DFT results

* Li3Fe3PdO8 (space group R-3m): PET-OMat-S (machine-learned potential) single-crystal elastic constant C44 25.38 GPa, Poisson's ratio (Voigt–Reuss–Hill average) 0.284, longitudinal sound velocity v<sub>l</sub> (polycrystalline) 6.054 km/s, transverse wave speed c<sub>T</sub> in a polycrystalline solid 3.325 km/s, Debye temperature (elastic) 508.6 K
* YGa2 (space group P6/mmm): MACE-MPA-0 (machine-learned potential) single-crystal elastic constant C44 57.09 GPa, Poisson's ratio (Voigt–Reuss–Hill average) 0.211, longitudinal sound velocity v<sub>l</sub> (polycrystalline) 4.907 km/s, transverse wave speed c<sub>T</sub> in a polycrystalline solid 2.968 km/s, Debye temperature (elastic) 353.1 K
* NbSiC<sub>2</sub> (space group P3m1): PET-OMat-S (machine-learned potential) single-crystal elastic constant C44 10.24 GPa, Poisson's ratio (Voigt–Reuss–Hill average) 0.389
* YAlO<sub>3</sub> (yttrium monoaluminate) (space group R-3c): r2SCAN (remark: doubtful: the cell is unstable against strain in DFT) single-crystal elastic constant C44 127.4 GPa, Poisson's ratio (Voigt–Reuss–Hill average) 0.249, longitudinal sound velocity v<sub>l</sub> (polycrystalline) 8.422 km/s, transverse wave speed c<sub>T</sub> in a polycrystalline solid 4.867 km/s, Debye temperature (elastic) 744.4 K [observed: YAlO3 (Pnma): longitudinal speed of sound = 8.13 km/s (at room temperature, from the elastic moduli and density); YAlO3 (perovskite structure, Pnma): transverse speed of sound = 4.57 km/s (polycrystal)]
* ordered WGe<sub>0.5</sub>Si<sub>1.5</sub> (space group I4<sub>1</sub>md): MACE-MPA-0 (machine-learned potential) single-crystal elastic constant C44 164.9 GPa, Poisson's ratio (Voigt–Reuss–Hill average) 0.228, longitudinal sound velocity v<sub>l</sub> (polycrystalline) 6.985 km/s, transverse wave speed c<sub>T</sub> in a polycrystalline solid 4.146 km/s, Debye temperature (elastic) 568.3 K
* ordered AlAs<sub>0.5</sub>Sb<sub>0.5</sub> (space group R3m): PET-OMAD-S (machine-learned potential) single-crystal elastic constant C44 28.03 GPa
* Ga<sub>4</sub>InP<sub>2</sub>As<sub>3</sub> (space group R3m): PET-MAD-S 1.6 (machine-learned potential) single-crystal elastic constant C44 34.47 GPa
* YGaN<sub>2</sub> (space group R3m): PET-OMat-S (machine-learned potential) single-crystal elastic constant C44 21.62 GPa, Poisson's ratio (Voigt–Reuss–Hill average) 0.371
* PbSr<sub>3</sub>F<sub>8</sub> (space group Pm-3m): PBE single-crystal elastic constant C44 25.85 GPa, Poisson's ratio (Voigt–Reuss–Hill average) 0.307, longitudinal sound velocity v<sub>l</sub> (polycrystalline) 4.559 km/s, transverse wave speed c<sub>T</sub> in a polycrystalline solid 2.404 km/s, Debye temperature (elastic) 310.7 K
* Sn<sub>3</sub>STe<sub>2</sub> (space group P-3m1): SevenNet-l3i5 (machine-learned potential) single-crystal elastic constant C44 34.86 GPa, Poisson's ratio (Voigt–Reuss–Hill average) 0.289, longitudinal sound velocity v<sub>l</sub> (polycrystalline) 3.492 km/s, transverse wave speed c<sub>T</sub> in a polycrystalline solid 1.901 km/s, Debye temperature (elastic) 203.7 K
* ScGaNAs (space group P3m1): PET-MAD-S 1.6 (machine-learned potential) single-crystal elastic constant C44 31.55 GPa
* SnBaPCl (space group R3m): PET-OMat-S (machine-learned potential) single-crystal elastic constant C44 4.15 GPa, Poisson's ratio (Voigt–Reuss–Hill average) 0.233, longitudinal sound velocity v<sub>l</sub> (polycrystalline) 2.357 km/s, transverse wave speed c<sub>T</sub> in a polycrystalline solid 1.390 km/s, Debye temperature (elastic) 141.5 K
* Sc2AlRuO6 (space group R3): SevenNet-0 (machine-learned potential) single-crystal elastic constant C44 71.68 GPa, Poisson's ratio (Voigt–Reuss–Hill average) 0.352, longitudinal sound velocity v<sub>l</sub> (polycrystalline) 7.454 km/s, transverse wave speed c<sub>T</sub> in a polycrystalline solid 3.562 km/s, Debye temperature (elastic) 540.2 K
* Ni<sub>3</sub>Pd<sub>3</sub>FeTi (space group P-4m2): SevenNet-l3i5 (machine-learned potential) single-crystal elastic constant C44 77.13 GPa, Poisson's ratio (Voigt–Reuss–Hill average) 0.349, longitudinal sound velocity v<sub>l</sub> (polycrystalline) 5.268 km/s, transverse wave speed c<sub>T</sub> in a polycrystalline solid 2.536 km/s, Debye temperature (elastic) 358.8 K
* GaTlAs<sub>2</sub> (space group P4/mmm): PBEsol single-crystal elastic constant C44 17.85 GPa
* GaBAsSb (space group R3m): PET-OMAD-S (machine-learned potential) single-crystal elastic constant C44 41.90 GPa, Poisson's ratio (Voigt–Reuss–Hill average) 0.245, empirical Vickers hardness estimate 7.338 GPa, longitudinal sound velocity v<sub>l</sub> (polycrystalline) 5.024 km/s, transverse wave speed c<sub>T</sub> in a polycrystalline solid 2.920 km/s, Debye temperature (elastic) 354.2 K